Calculated properties

With r2SCAN+D3(BJ), we obtain for Ta<sub>4</sub>Te<sub>5</sub>Se<sub>3</sub> [Cm, monoclinic] (remark: doubtful: the cell and its end members may not have kept one structure) an E<sub>mix</sub> (ref. TaSe<sub>2</sub> and TaTe<sub>2</sub>, both P-3m1) of 9.473 meV atom⁻¹.

With DFT (PBEsol), we obtain for K<sub>2</sub>GeH<sub>6</sub> [P-3m1, trigonal] (remark: doubtful) a ⟨ε<sub>∞</sub>⟩ of 3.901 and a static refractive index n(0) averaged over directions of 1.975.

With DFT (LDA), we obtain for LiAgAlGaS<sub>4</sub> [I-4, tetragonal] a ⟨ε<sub>∞</sub>⟩ of 5.596, a static refractive index n(0) averaged over directions of 2.366 and a double refraction (n<sub>e</sub> − n<sub>o</sub>) of 0.019.

With DFT (PBEsol), we obtain for HgHfF<sub>6</sub> [R-3, rhombohedral] an ε(0) of 7.6.

Calculations on IrNiCu<sub>2</sub> [Pmm2, orthorhombic] with DFT (PBEsol) yield a Poisson's ratio (Voigt–Reuss–Hill average) of 0.340, a longitudinal wave speed c<sub>L</sub> in a polycrystal of 5.008 km/s, a transverse elastic wave velocity in the polycrystal of 2.464 km/s and an elastic Debye temperature θ<sub>D</sub> of 360.6 K.

Calculations on ZrWCoSi<sub>2</sub> [I-4m2, tetragonal] ((110)-plane biaxial strain: +1.5%) with DFT (r2SCAN) yield a magnetization M of 0.45 μ_B/atom.

With r2SCAN+rVV10, we obtain for MnPdPt<sub>2</sub>O<sub>6</sub> [Cmmm, orthorhombic] (remark: not the ground state) a formation energy of -1.00 eV per atom.

With DFT (r2SCAN), we obtain for Ag5Li [Pmmm] a V/N of 16.9 Å³ per atom.

Calculations on TaO [R-3m] with DFT (r2SCAN) yield a unit-cell edge length a of 2.803 Å, a c of 9.688 Å, a calculated density of 14.88 g cm⁻³, a mean distance to the closest neighbouring atom of 2.286 Å, a minimum distance from Ta to its nearest neighbors of 2.286 Å and a longest Ta bond length in the first coordination shell of 2.286 Å.

Calculations on B3 BeS with rev-vdW-DF2 yield a V/N of 14.4 Å³ per atom.

Calculations on Sn<sub>2</sub>S<sub>3</sub> [C2/m, monoclinic] with SCAN (remark: doubtful: it includes the strain energy of another functional's geometry) yield a formation energy of -0.38 eV per atom. In experiments on Sn2S3 (Pnma), the formation enthalpy is -254 kJ/mol (at 298 K, by Knudsen effusion).

Calculations on Mg<sub>3</sub>TiIr<sub>4</sub> [P4/mmm, tetragonal] with BEEF-vdW yield an average DOS within approximately ±0.2 eV of the Fermi level of 0.400 states/eV per atom.

With hybrid DFT (HSE06), we obtain for TiTaNi<sub>2</sub>Al<sub>4</sub> [Pmm2, orthorhombic] an average DOS within approximately ±0.2 eV of the Fermi level of 0.368 states/eV per atom, a polycrystalline shear modulus in the Voigt-Reuss-Hill approximation of 49.07 GPa, a Hill-averaged Young's modulus of 132.2 GPa, a Poisson's ratio (Voigt–Reuss–Hill average) of 0.347, a longitudinal wave speed c<sub>L</sub> in a polycrystal of 5.641 km/s and a transverse elastic wave velocity in the polycrystal of 2.730 km/s.

With r2SCAN+SOC, we obtain for RhAlCu<sub>4</sub> [P4/mmm, tetragonal] a formation energy of -0.08 eV per atom.

Calculations on Mg<sub>2</sub>HfZr<sub>3</sub>In<sub>6</sub> [I4mm, tetragonal] with DFT (r2SCAN) (remark: without LO-TO splitting) yield a maximum zone-center phonon frequency (no LO-TO splitting) of 229 cm-1.

Calculations on La<sub>2</sub>CuAl<sub>3</sub> [P3m1, trigonal] with DFT (PBEsol) yield a V/N of 22.9 Å³ per atom.